{"formula": "Au7In6Sb2", "sg": "P-3m1", "case": "(10-10) surface, 7.9 Å film", "xc": "HSE", "calculated band gap [eV]": 0.00}
{"formula": "strontium aluminum tin oxide Sr3Al2SnO9", "sg": "P-3m1, trigonal", "xc": "MS-B86bl", "heat of formation [eV atom⁻¹]": -2.36}
{"formula": "ordered Ga0.5Al0.5Sb", "sg": "I-42d, tetragonal", "case": "B incorporated on the Al sublattice, 1-in-10 replacement", "xc": "GAM", "remark": "doubtful: it includes the strain energy of another functional's geometry", "substitutional energy [eV]": 1.05}
{"formula": "(11-20) intermetallic Ti2CoAl surface", "sg": "R3m, rhombohedral", "case": "thickness t = 7.1 Å", "xc": "EAM (force field)", "E_surf [J/m^2]": 1.44}
{"formula": "ZrTiNi2Ge2", "sg": "R3m", "xc": "HSE", "calculated band gap [eV]": 0.81}
{"formula": "intermetallic AuCuSn2", "sg": "P-1, triclinic", "case": "As incorporated on the Sn sublattice (site 3 of 3), 1-in-12 replacement", "xc": "optPBE-vdW", "DOS near EF (about ±0.4 eV) [states/eV per atom]": 0.377}
{"formula": "francium silver thallium iodide Fr2AgTlI6", "sg": "Fm-3m, cubic", "xc": "r²SCAN", "DOS near EF (about ±0.4 eV) [states/eV per atom]": 0.405}
{"formula": "nickel gallium oxide NiGaO3", "case": "(001)-cut slab, t_film ≈ 9 Å, surface ∥ parent {0001}_hex, In replacing the outermost Ga", "xc": "HSE", "maximum site-projected spin moment [μB]": 1.691}
{"formula": "n = 2 Ruddlesden–Popper Sr3Ti2O7", "case": "Lu incorporated on the Sr sublattice (12-fold site), 1-in-6 replacement", "xc": "HSE", "remark": "doubtful", "calculated width of the largest electronic gap close to EF [eV]": 3.493, "net μ_spin per cell [μB]": 0.000, "maximum site-projected spin moment [μB]": 0.000, "experimental value": "undoped Sr3Ti2O7 (I4/mmm): band gap 3.44 eV (powder, 295 K, diffuse reflectance)"}
{"formula": "(110) intermetallic Ti3W2Zn surface", "sg": "P4/mmm, tetragonal", "case": "thickness t = 6.7 Å", "xc": "HSE", "electron work function [eV]": 4.67}
{"formula": "β-PbO", "sg": "Pbcm", "xc": "rev-vdW-DF2", "heat of formation [eV atom⁻¹]": -1.24, "experimental value": "formation enthalpy -217.8 kJ/mol, or -1.129 eV/atom (298.15 K, yellow form)"}
{"formula": "ScPd5Te", "sg": "P4/mmm", "case": "neutral C interstitial, 28-atom cell", "xc": "r²SCAN", "DOS near EF (about ±0.4 eV) [states/eV per atom]": 0.425}
{"formula": "titanium platinum selenide Ti3PtSe6", "sg": "R-3, rhombohedral", "case": "neutral Se vacancy, 30-atom supercell", "xc": "r2SCAN+SOC", "DOS near EF (about ±0.4 eV) [states/eV per atom]": 0.560}
{"formula": "CsK4H5", "sg": "C2/m", "case": "(110) surface, 11.5 Å film", "xc": "HSE", "ionisation energy [eV]": 3.90}
{"formula": "(11-20) ordered In0.5Ga0.5P surface", "sg": "P3m1, trigonal", "case": "thickness t = 4.0 Å", "xc": "HSE06@PBE", "ionisation energy [eV]": 6.10}
{"formula": "ordered W0.5Mo0.5Se0.75Te1.25", "sg": "P3m1, trigonal", "xc": "PBE0@PBE", "calculated width of the largest electronic gap close to EF [eV]": 1.743, "calculated energy gap between occupied and unoccupied states [eV]": 1.743}
{"formula": "Hf2ZrSnS8", "sg": "C2/m", "case": "sheet, 3 layers", "xc": "HSE12", "conduction-band effective mass [m_0]": 0.36}
{"formula": "strontium silver germanide Sr2Ag2Ge", "sg": "C2/c, monoclinic", "case": "(010) facet, thickness t = 8.9 Å", "xc": "HSE", "calculated band gap [eV]": 0.00}
{"formula": "ZrPd3Ge2", "sg": "Pmc21", "case": "Bi substituting for Ge (next to 8 Pd and 1 Zr), 1 in 8", "xc": "r²SCAN", "lattice constant a [angstrom]": 3.757, "unit-cell parameter b [angstrom]": 7.908, "cell length c [angstrom]": 6.872, "mean distance between the dopant and its 9 nearest neighbours [angstrom]": 2.899, "ΔV_atom/V_atom [%]": 3.285}
{"formula": "(11-20) intermetallic IrCo4Ni2 surface", "sg": "R3m, rhombohedral", "case": "thickness t = 6.3 Å", "xc": "r²SCAN", "DOS near EF (about ±0.2 eV) [states/eV per atom]": 0.951, "spin polarisation near the Fermi level [%]": -51.07, "maximum site-projected spin moment [μB]": 2.136}
{"formula": "tantalum niobium vanadium carbide Ta3NbV2C3", "sg": "Cm, monoclinic", "case": "neutral C vacancy (next to 2 Nb, 3 Ta and 1 V), vs. pure elements, 27 atoms/cell", "xc": "r2SCAN+SOC", "remark": "doubtful: it includes the strain energy of another functional's geometry", "formation energy [eV]": 2.94}
{"formula": "hafnium tantalum aluminum carbide Hf3TaAl2C2", "sg": "P3m1, trigonal", "case": "neutral Hf vacancy (site 1 of 3), 32-atom supercell", "xc": "r²SCAN", "DOS near EF (about ±0.4 eV) [states/eV per atom]": 0.332}
{"formula": "Hf4SiN3", "sg": "P63/mmc, hexagonal", "case": "neutral Si on the N site (site 1 of 2), vs. pure elements, 64 atoms/cell", "xc": "GGA-PBEsol", "formation energy [eV]": 5.71}
{"formula": "HfSHBr", "case": "Ta substituting for Hf in a sheet, 1 in 9", "xc": "LDA", "remark": "doubtful: it includes the strain energy of another functional's geometry", "substitutional energy [eV]": 3.08}